DFT results

1T-TaS2, +1.2% uniaxial strain along [11-20] | HSE06+D3(BJ) | mean density of states in a window of roughly ±0.2 eV centred on EF: 0.410 states/eV per atom | average electron speed at the Fermi level: 6.357 10⁵ m/s | ΔE vs. the undeformed cell: 1.469 meV per atom | uniaxial stress σ (positive in tension): 2.306 GPa
niobium arsenide (NbAs) (#109) | r2SCAN | maximum zone-centre vibrational frequency of the computational cell: 285.3 cm^-1
copper bismuth sulfide (Cu3BiS4) (#215) | LDA | volume: 19.2 Å³ per atom
Al2Cu2IrPtTi2 (#115) | SCAN | volume: 13.8 Å³ per atom
gallium niobium oxide (GaNbO4) (#12) | SevenNet-0+D3(BJ) (machine-learned potential) | volume: 12.8 Å³ per atom [expt.: GaNbO4 (C2): volume = 12.59 Å³/atom (diffraction)]
intermetallic Lu2Zr2Ag (#139), on the lattice of Sc2Zr2Ag | HSE06 | mean density of states in a window of roughly ±0.2 eV centred on EF: 0.979 states/eV per atom
niobium titanium aluminum boride (NbTi2AlB) (#123), on the lattice of HfTi2AlB | HSEsol (remark: without LO-TO splitting) | highest phonon wavenumber at q = 0 (without LO–TO splitting): 731 cm^-1
scandium hafnium niobium oxide (Sc2HfNbO) (#123) | AM05 | volume: 16.7 Å³ per atom
ZnCdMg2Se2S2 (#38) | r2SCAN | E_f: -1.19 eV atom⁻¹
gallium bismuth antimonide (Ga2BiSb) (#115) | LDA | volume: 29.1 Å³ per atom
intermetallic Mn3Fe (#221) | PET-OMAD-S (machine-learned potential) | incompressibility: 280 GPa
intermetallic FeNi4 (#71) | PBEsol | longitudinal sound velocity vl (polycrystalline): 6.323 km/s | transverse acoustic velocity vT in polycrystalline form: 3.409 km/s | Debye characteristic temperature from elastic data: 516.5 K
β-HgS, +0.5% uniaxial strain along [001] | Stillinger-Weber (force field) | volume: 25.2 Å³ per atom [expt.: unstrained HgS (F-43m): volume = 25.05 Å³/atom (diffraction)]
potassium barium bismuth antimonide (K2Ba2BiSb) (#115), 1 + 1 superlattice | r2SCAN | one-third of the trace of the high-frequency dielectric tensor: 5.787 | static refractive index n(0) averaged over directions: 2.406
sodium scandium niobium oxide (NaSc2NbO6) (#146) | PBEsol | one-third of the trace of the high-frequency dielectric tensor: 4.567 | static refractive index n(0) averaged over directions: 2.137 | birefringence n∥ − n⊥ relative to the optic axis: -0.067
intermetallic Ca3MgAg2 (#123) | r2SCAN+SOC | volume: 27.1 Å³ per atom
manganese telluride (MnTe) (#36), +0.8% uniaxial strain along [100] | MACE-MPA-0 (machine-learned potential) | maximum zone-centre vibrational frequency of the computational cell: 171.5 cm^-1
strontium tin selenide (SrSn3Se4) (#221) | r2SCAN | volume: 28.3 Å³ per atom
B3 BeS, -2% uniaxial strain along [110] | PBEsol (remark: without LO-TO splitting) | highest phonon wavenumber at q = 0 (without LO–TO splitting): 591 cm^-1
InB3SbAs3 (#6) | r2SCAN | mass density: 5.686 g cm⁻³ | mean nearest-neighbor separation: 2.167 Å | lattice parameter along the a axis: 6.155 Å | cell parameter along the b axis: 3.626 Å | unit cell dimension c: 6.460 Å | angle β between the conventional lattice vectors a and c: 90.30 deg
Si5Sn (#119) | PBEsol | stiffness matrix element C33: 133.3 GPa | stiffness matrix element C44: 60.81 GPa | Poisson's ratio νH in the Hill approximation: 0.243 | empirically predicted hardness HV: 7.657 GPa | longitudinal sound velocity vl (polycrystalline): 6.781 km/s | transverse acoustic velocity vT in polycrystalline form: 3.953 km/s
molybdenum arsenide (MoAs) (#187) | LDA | lowest zone-centre optic mode frequency (negative when imaginary): 293.0 cm^-1
AuAlS2 (C2/c) | r2SCAN | computed band gap Eg: 1.12 eV
Cd2OTe (Pnma) | PBEsol (remark: without LO-TO splitting) | highest phonon wavenumber at q = 0 (without LO–TO splitting): 452 cm^-1